Simulation summary

compound & symmetry & system & functional & remark & result & experiment \\
\hline
Hf2ZrSe3Te3 & P3m1 & Sn substituting for Hf (site 2 of 2), 1 in 8 & PBE+D3(BJ) & - & substitutional energy 2.89 eV & - \\
trigonal In$_6$SbAs$_2$P$_3$ & P31m & $\mathrm{Sn_{In}}$ (next to 2 As, 1 P and 1 Sb), 1 in 18 & GGA-PBE & doubtful & substitutional energy 0.56 eV & - \\
cubic ordered Sc$_{0.25}$Al$_{0.75}$N & P$\bar{4}$3m & - & GGA-PBEsol & - & static dielectric constant 9.8 & Sc0.25Al0.75N (alloy, wurtzite, P63mc): static permittivity = 22 (film, along c, 300 K, capacitance-voltage) \\
trigonal Ta$_2$ZrC$_3$ & P$\bar{3}$m1 & - & vdW-DF-cx & - & D(E) averaged from about 0.2 eV below to about 0.2 eV above E$_F$ 0.288 states/eV per atom & - \\
MnGe & P213 & (001) surface, 7.0 Å film & GGA-PBEsol & - & work function 4.44 eV & - \\
rhombohedral GeS & R3m & two-dimensional crystal, 1 layer & rev-vdW-DF2 & doubtful & IP 6.73 eV & GeS (orthorhombic layered, Pnma): ionisation energy = 5.74 eV (XPS) \\
monoclinic Bi$_4$S$_4$BrCl$_3$ & Pm & - & PET-MAD-S 1.6+D3(BJ) (machine-learned potential) & - & G$_{VRH}$ 12.05 GPa; Young's modulus (Voigt–Reuss–Hill average) 31.13 GPa; Γ-point frequency of the computational cell's topmost phonon branch 299.8 cm^-1; BiSBr–BiSCl mixing energy (Pnma endmembers as reference) 1.391 meV/atom; isotropic Poisson ratio (VRH) 0.292 & - \\
tetragonal ordered AlAs$_{0.5}$P$_{0.5}$ & P4/mmm & - & GGA-PBEsol & - & calculated energy gap 0.00 eV & - \\
monoclinic ordered Hf$_{0.5}$Zr$_{0.5}$S$_2$ & Pc & - & r²SCAN & doubtful & CBM effective mass 0.86 m_e & - \\
tetragonal Ti$_2$CuS$_4$ & I4$_1$/amd & $\mathrm{Al_{Cu}}$, 1 in 4 & GGA-PBEsol & - & a-axis lattice constant 7.008 Å; lattice parameter c 9.909 Å; doped-site bond distance d$_{avg}$, averaged over the 4 nearest neighbours 2.248 Å; relative change in mean atomic volume 1.101 % & - \\
WTiMo2Te8 & Pmm2 & neutral Te vacancy (next to 1 Mo and 2 Ti), 24-atom cell, from the pure elements & rev-vdW-DF2 & - & defect formation energy 1.72 eV & - \\
rhombohedral CuNi$_2$Co$_2$(10$\bar{1}$1) surface & R$\bar{3}$m & 6.4 Å film & r2SCAN+rVV10 & - & magnetic moment 1.08 μB/atom & - \\
tetragonal HfSiSe(100) surface & P4/nmm & 5.3 Å film & CHGNet 0.3.0+D3(BJ) (machine-learned potential) & - & surface energy per unit area 1.60 J m⁻² & - \\
monoclinic SiC & C2 & - & vdW-DF-C09 & - & D(E) averaged from about 0.4 eV below to about 0.4 eV above E$_F$ 0.190 states/eV per atom & - \\
tetragonal ordered Hf$_{0.75}$Zr$_{0.25}$O$_2$ & P$\bar{4}$2m & $\mathrm{Zr_{Hf}}^{0}$ (site 2 of 2), 24-atom cell & GGA-PBEsol & - & mean outward displacement of first-shell atoms from the defect site 0.008 Å; maximum host-atom displacement 0.008 Å & - \\
orthorhombic InNi$_2$Sb(100) surface & Pmn2$_1$ & 3.8 Å film & GGA-PBE & - & work function 4.11 eV & - \\
NiAs-type VP & P63/mmc & - & GGA-PBE & doubtful: it includes the strain energy of another functional's geometry & E$_f$ -0.83 eV atom⁻¹ & formation enthalpy = -255.2 kJ/mol, or -1.322 eV/atom (298 K) \\
hexagonal MoTaS$_2$Se$_2$ & P$\bar{6}$m2 & $\mathrm{As_{S}}$, 1 in 8 & PBE+D3(BJ) & - & a-axis lattice constant 3.298 Å; lattice parameter c 12.23 Å; doped-site bond distance d$_{avg}$, averaged over the 3 nearest neighbours 2.563 Å; relative change in mean atomic volume -0.211 % & - \\
monoclinic Ga$_3$InAs$_3$Sb(010) surface & Cm & 6.3 Å film & WC & - & conduction band minimum below the vacuum level 4.76 eV & - \\
monoclinic ordered W$_{0.375}$Mo$_{0.625}$N & Pm & $\mathrm{V_{Mo}}^{0}$ (site 4 of 5), 32-atom cell & r²SCAN & - & D(E) averaged from about 0.4 eV below to about 0.4 eV above E$_F$ 0.337 states/eV per atom & - \\
cubic ordered Cs$_{0.25}$Rb$_{0.75}$H & Pm$\bar{3}$m & - & GGA-PBEsol & - & mean electronic dielectric constant ε$_∞$ 3.045 & - \\
rhombohedral GaAl$_2$InO$_6$ & R3 & - & GGA-PBEsol & - & InGa$_3$O$_6$–InAl$_3$O$_6$ mixing energy (R3 endmembers as reference) -1.186 meV/atom & - \\
rhombohedral ordered InTe$_{0.5}$Se$_{0.5}$ & R3m & - & PET-MAD-S 1.6+D3(BJ) (machine-learned potential) & - & elastic constant C$_{44}$ 9.35 GPa; isotropic Poisson ratio (VRH) 0.273 & - \\
alpha-SnO & P4/nmm & $\mathrm{Sb_{Sn}}$, 12.5% Sb & rev-vdW-DF2 & - & a-axis lattice constant 3.826 Å; lattice parameter c 4.702 Å; doped-site bond distance d$_{avg}$, averaged over the 4 nearest neighbours 2.131 Å; relative change in mean atomic volume -3.968 % & - \\